DFT results

monoclinic Al1 Ga2 La1 Sb4 (#12) (on the lattice of InGa2AlSb4) was studied in MACE-MPA-0 (machine-learned potential), where its lowest optical phonon at the zone centre (negative if imaginary) equals 34.31 cm⁻¹.

Within rev-vdW-DF2, rhombohedral ordered Ge0.5Sn0.5S0.75Se0.25 (#160) is found to have a lowest optical phonon at the zone centre (negative if imaginary) of 42.26 cm⁻¹.

Within PBEsol+DMFT, Sr2IrRhN2 (Pmmm) is found to have a largest lasting moment of a d shell in the paramagnet of 0.083 μB, a largest instantaneous moment of a d shell of 1.187 μB and a mass enhancement of the quasiparticles of 1.046.

orthorhombic B1 Co1 Mn1 (#46) was studied in HSE06 hybrid DFT, where its net magnetic moment equals 1.65 μB per atom.

rhombohedral B2 Mg1 O6 Si1 (#148) was studied in DD-PBE0, where its calculated smallest direct gap equals 9.876 eV.

Within BLYP, tetragonal Co2 Ga1 Hf1 (#123) (+3% biaxial strain in the (001) plane, other dimensions held) is found to have a density of states within about 0.2 eV of the Fermi level of 0.908 states/eV per atom and a mean Fermi velocity of 2.447 10⁵ m/s.

BaMg7O8 (P-6m2) was studied in rigid-ion Morse (force field) (remark: doubtful: the cell and its end members may not have kept one structure), where its energy of mixing from BaO and MgO in the P63/mmc structure equals 226.4 meV/atom.

When SrSi2 (P4332) is measured, the Debye temperature is 380 K (polycrystal, from elastic constants, quoted from Hashimoto et al.). Within DFT (PBEsol), SrSi2 (P-3m1) is found to have a longitudinal speed of sound in a polycrystal of 5.507 km/s, a transverse speed of sound in a polycrystal of 3.179 km/s and an elastic Debye temperature of 371.0 K.

monoclinic Fe5 Rh1 (#12) was studied in PBEsol+SOC, where its net magnetic moment equals 2.31 μB per atom.

When unstrained GeO2 (rutile, P42/mnm) is measured, the band gap is 4.68 eV. α-PbO2-type germania (+4.5% shear strain between [010] and [100]) was studied in LDA (VWN), where its calculated smallest direct gap equals 2.010 eV.

orthorhombic At1 O2 Ta1 (#63) was studied in HISS, where its calculated band gap equals 1.16 eV.

orthorhombic C1 N1 Nb1 Ta1 (#44) (on the lattice of TaMoCN) was studied in HSE06 hybrid DFT, where its density of states within about 0.2 eV of the Fermi level equals 0.482 states/eV per atom and its mean Fermi velocity equals 3.656 10⁵ m/s.

Within r2SCAN meta-GGA, Co2AgAl2 (Cm) is found to have a density of states within about 0.4 eV of the Fermi level of 0.530 states/eV per atom, a spin polarisation near the Fermi level of -38.63 % and a largest spin moment on one atom of 1.633 μB.

Within r2SCAN+rVV10, orthorhombic C1 Si2 Sn3 (#44) is found to have a formation energy of 0.47 eV per atom.

Within BEEF-vdW, tetragonal Cu2 La1 Zn2 (#139) (remark: without LO-TO splitting) is found to have a highest zone-center phonon frequency of 186 cm⁻¹.

tetragonal Au1 C1 Mn1 Sc2 (#123) was studied in AM05 (remark: not the ground state), where its density of states within about 0.2 eV of the Fermi level equals 0.755 states/eV per atom, its spin polarisation near the Fermi level equals -18.86 % and its largest spin moment on one atom equals 2.600 μB.